{"formula": "strontium zincate", "sg": "Pnma", "xc": "HSE06", "calculated smallest direct gap [eV]": 3.85, "calculated band gap with SOC [eV]": 3.85, "mass per unit volume [g/cm³]": 5.57, "energy above the lowest-energy combination of other phases [meV per atom]": 0, "lab value": "SrZnO2 (Pnma): band gap = 3.95 eV (nanostructure, optical absorption edge)"}